First-principles data

1. CrSi2-type tantalum digermanide, (0001) surface plane, 4.5-Å-thick slab: PET-OMAD-S (machine-learned potential) (remark: doubtful) E_surf 1.71 J/m²
2. InGaAlN3 [P3m1], neutral In vacancy (site 2 of 2), 36-atom cell, from the pure elements: r2SCAN+D3(BJ) (remark: doubtful: it includes the strain energy of another functional's geometry) ΔEf 5.96 eV
3. stannite Cu2HgSiTe4, neutral Cu-on-Hg antisite defect, 32-site supercell, all Δμ = 0 relative to the elemental phases: MS2 (remark: doubtful: it includes the strain energy of another functional's geometry) ΔEf 0.80 eV
4. NiAs-type AuSn, neutral Sn vacancy, gold-rich, 32 atoms/cell: revPBE ΔEf 1.17 eV
5. monoclinic GeO4Si [No. 4], F-on-O substitution (site 1 of 4), sublattice concentration 1/16: PBEsol (remark: doubtful) lattice parameter b 5.045 Å, lattice volume change on a per-atom basis 5.569 %
6. orthorhombic Ba2O9SrTi3 [No. 38], neutral Ba vacancy (site 1 of 2), 30-site supercell, all Δμ = 0 relative to the elemental phases: PBEsol ΔEf 9.04 eV
7. CuPt-ordered InGaSb2 [R3m], (11-20) surface, 6.8 Å film: PBE+D3(BJ) (remark: doubtful: it includes the strain energy of another functional's geometry) E_surf 0.57 J/m²
8. trigonal MnOTeZn [No. 156], (11-20) surface plane, 3.9-Å-thick slab: LDA+U magnetic moment 1.25 Bohr magnetons per atom
9. monoclinic Al5In [No. 12]: PBE smallest interatomic separation 2.864 Å
10. sphalerite (zinc sulphide): LDA average volume per atom 18.7 Å3/atom; vs experimental value: volume = 19.84 Å³/atom (diffraction)
11. rhombohedral Al5As3PSb [No. 160]: r2SCAN average volume per atom 23.6 Å3/atom
12. monoclinic Al4GaInN6 [No. 8]: PBEsol average volume per atom 11.4 Å3/atom